Computed values

1. La2Ge2Br (space group R-3m, #166): r²SCAN+rVV10 formation energy -1.16 eV per atom
2. CdLi2I4 (space group I-42m, #121): r²SCAN+rVV10, with polar phonons by Feynman's polaron mass of the electrons' large polaron 0.531 mₑ
3. Ti3NaN4 (space group R-3m, #166): DFT-PBEsol phonon-limited resistivity at 300 K along the best direction 144.78 μΩ cm, ratio of the highest to the lowest resistivity by direction 13.22, phonon-limited resistivity at 77 K by Ziman's formula 21.20 μΩ cm, rise of the phonon-limited resistivity with temperature at 300 K 0.414 % per K, Drude lifetime of the electrons at 300 K 3.3 fs, plasma energy in PBEsol 2.68 eV
4. Li3LaBi2 (space group P-3m1): DFT-HSE06 computed band gap 0.33 eV
5. PtHf2N2I4 (space group C2/m): DFT-r2SCAN electronic permittivity 5.76
6. InCd2AgSe4 (space group Pmn2_1, #31): r²SCAN+rVV10, averaged at 300 K mean hole mass 1.01 mₑ
7. MgF6 (space group I4/mmm, #139): DFT-r2SCAN electronic permittivity by r2SCAN 1.84
8. GaO(OH) (space group R3m): r²SCAN+D4 formation energy -1.74 eV per atom; vs measured: GaO(OH) (Pnma): formation enthalpy = -705.1 kJ/mol (powder, from solubility measurements and heat-capacity entropy)
9. TiCu4Se4 (space group P-43m, #215): DFT-HSE06 computed band gap 2.13 eV; vs measured: smallest direct gap = 1.35 eV (cubic, Cu-disordered, powder, UV-Vis spectrophotometry)
10. LiNbO2 (space group R3m), temperature: 300, grain: 20: Boltzmann equation in PET-MAD, on a structure that the potential relaxed and DFT didn't mean lattice thermal conductivity at 300 K by the Boltzmann equation in a learned potential 17.42 W/(m K), lattice thermal conductivity in its best direction at 300 K by the Boltzmann equation in a learned potential 23.34 W/(m K), lattice thermal conductivity in its worst direction at 300 K by the Boltzmann equation in a learned potential 5.59 W/(m K), ratio of the best direction's lattice thermal conductivity to the worst's at 300 K by the Boltzmann equation in a learned potential 4.18, mean lattice thermal conductivity with one isotope of each element at 300 K by the Boltzmann equation in a learned potential 17.52 W/(m K), mean width of the phonons, as a share of their frequency, at 300 K by the Boltzmann equation in a learned potential 2.6 %
11. Tl2PoO3 (space group Pnma, #62): r²SCAN+rVV10 formation energy -0.91 eV per atom
12. Tl4Ba (space group I4/mmm, #139): DFT-r2SCAN highest vibration at Γ, without the longitudinal shift 107 cm⁻¹, lowest optical vibration -12 cm⁻¹
13. SrTeO3 (space group P21/m): DFT-r2SCAN formation energy -2.08 eV per atom
14. ReNaP2 (space group P6_3/mmc, #194): r²SCAN+rVV10 density 6.66 g/cm³, energy above competing phases -14 meV/atom, cohesive energy 4.53 eV/atom
15. Ac2GeTe7 (space group Cmm2, #35), wavelength: 633, thickness: 10: r²SCAN, for the best-conducting or the mean polarisation energy of the lowest plasmon for the best-conducting or the mean polarisation 2.42 eV
16. ScGa2O3(OH)3 (space group Cm): r²SCAN+rVV10 magnetic moment 0.00 μB per atom
17. rock-salt barium sulphide (space group Fm-3m, #225): DFT-HSE06 computed band gap 3.14 eV; vs measured: band gap = 3.88 eV
18. WOI4 (space group I4/m, #87): r²SCAN+rVV10 formation energy -0.65 eV per atom
19. Sc2Ni2B3C2 (space group I4/mmm): DFT-r2SCAN volume 10.5 Å³ per atom
20. HfRe2O9 (space group P-4m2): r²SCAN, of the electrons alone, at long wavelengths refractive index 1.757, birefringence 0.084
21. Li2ThBr6 (space group P-31m): DFT (LDA) depth of absorption at 30.4 nm by TDDFT 73.0 nm, depth of absorption at 58.4 nm by TDDFT 13.5 nm, reflectance at 30.4 nm by TDDFT 0.41 %, reflectance at 58.4 nm by TDDFT 4.7 %, depth of absorption at 30.4 nm over that at 58.4 nm 5.4
22. CdCu2Y2 (space group Cmmm, #65): DFT-r2SCAN volume 21.2 Å³ per atom
23. Li3ClF6 (space group Cm, #8): DFT-HSE06 computed least direct gap 5.86 eV, energy above competing phases 77 meV/atom
24. Sc(CN2)F (space group C2/c): DFT-HSE06 static dielectric constant 9.4